DFT results

DFT (PBE) gives trigonal CoInCu intermetallic (P3m1, trigonal) an energy of formation of 0.4 eV/atom.
WC gives cubic CuAl2Se4 (copper aluminum selenide) (Fd-3m, cubic) (at the lattice parameters of CuCr2Se4) a calculated band gap of 0.0 eV.
PET-OMAD-S (machine-learned potential) predicts that trigonal In2PSb (P3m1, trigonal) has a shear modulus (Hill average) of 21.60 GPa, a Young's modulus (Hill average) of 56.66 GPa, an elastic constant C11 of 81.83 GPa, an elastic constant C12 of 34.15 GPa, an elastic constant C13 of 31.81 GPa and an elastic constant C33 of 92.63 GPa.
DFT (PBE) predicts that trigonal FeNiO2 (iron nickel oxide) (P3m1, trigonal) (-1.2% isotropic strain within the (0001) plane) has a volume of 9 Å³/atom.
PBE+D3(BJ) predicts that monoclinic CsLuS2O8 (C2/m, monoclinic) (+1% isotropic strain within the (100) plane) has an energy relative to the unstrained cell of 0.621 meV/atom and a mean in-plane stress, positive in tension of 0.490 GPa.
AM05 predicts that FeTaO2Se2 (P2/m) (+1.5% uniaxial strain along [001]) has a net moment of 0.0 μB/atom.
PET-OMat-S (machine-learned potential) predicts that rhombohedral NaLiSb2F12 (R-3m, rhombohedral) (-0.8% isotropic strain within the (10-10) plane) has a volume of 17 Å³/atom.
DFT (r2SCAN) gives monoclinic Ga2AlInSe6 (gallium aluminum indium selenide) (Cm, monoclinic) a volume of 25 Å³/atom.
DFT (PBEsol) gives orthorhombic Ba2SrTi3O9 (barium strontium titanium oxide) (Cmm2, orthorhombic) (-2.4% isotropic strain within the (010) plane) a longest distance from O to its first shell of neighbours of 1.980 Å and a strain normal to the (010) plane of 1.450 %.
DFT (r2SCAN) predicts that cubic SrPbO3 (strontium lead oxide) (Pm-3m, cubic) has an energy of formation of -1.8 eV/atom. In experiments on SrPbO3 (Pnma), the formation enthalpy is -1.968 eV/atom (powder, 298.15 K, isoperibol solution calorimetry in 6M HCl).
DFT (r2SCAN) predicts that orthorhombic WCrGe2Si2 (Amm2, orthorhombic) has a calculated band gap of 0.0 eV.
DFT (PBE) gives tetragonal KBa4Sb3O (I4/mcm, tetragonal) (uniaxial strain ∥ [001]: +2%) a calculated band gap of 1.0 eV.
DFT (PBEsol) predicts that orthorhombic TiW intermetallic (Cmmm, orthorhombic) (uniaxial strain ∥ [010]: +3%) (remark: without LO-TO splitting) has a top optical phonon of 237 cm-1.
SevenNet-0 (machine-learned potential) gives hexagonal BaSrZr2O6 (barium strontium zirconium oxide) (P-6m2, hexagonal) an energy of formation of -2.9 eV/atom.
MACE-MPA-0 (machine-learned potential) gives InAlAsP (Pmm2) (on the lattice of InGaAsP) (remark: without LO-TO splitting) a top optical phonon of 371 cm-1.
PET-OMat-S (machine-learned potential) predicts that trigonal CrMoN2 (chromium molybdenum nitride) (P-3m1, trigonal) has a volume of 9 Å³/atom.
DFT (PBE) predicts that D022 HfAl3 (I4/mmm, tetragonal) has a resistivity times mean free path, ρλ (in the basal plane) of 15.04 10⁻¹⁶ Ω m² and a resistivity times mean free path, ρλ (along c) of 15.86 10⁻¹⁶ Ω m².
MACE-MPA-0+D3(BJ) (machine-learned potential) predicts that trigonal In4Se3S (P3m1, trigonal) (+1% isotropic strain within the (0001) plane) has an energy relative to the unstrained cell of 1.596 meV/atom and a mean in-plane stress, positive in tension of 0.860 GPa.
PBE0@PBE gives a sheet of Bi4OSe5 a calculated smallest direct gap of 2.461 eV.
DFT (PBEsol) predicts that Li2TaNbO6 (C2) (-0.5% uniaxial strain along [001]) has a mean electron mass of 1.61 m_e.
GW (G0W0@PBE) predicts that SrAlSiH (P3m1) has a calculated band gap of 1.2 eV. Measurements on SrAlSiH (P3m1) find a band gap of 0.63 eV (powder, optical absorption).
DFT (LDA) gives HfTiSi4 (Amm2) (-1.2% uniaxial strain along [100]) a calculated band gap of 0.0 eV.
DFT (PBE) gives inverse perovskite Sc3AlN a bulk modulus of 109 GPa.
rev-vdW-DF2 predicts that monoclinic Mg2ZnPb2 intermetallic (P2/c, monoclinic) (at the lattice parameters of Mg2ZnSn2) (remark: doubtful) has a density of states within about 0.2 eV of the Fermi level of 0.433 states/eV per atom.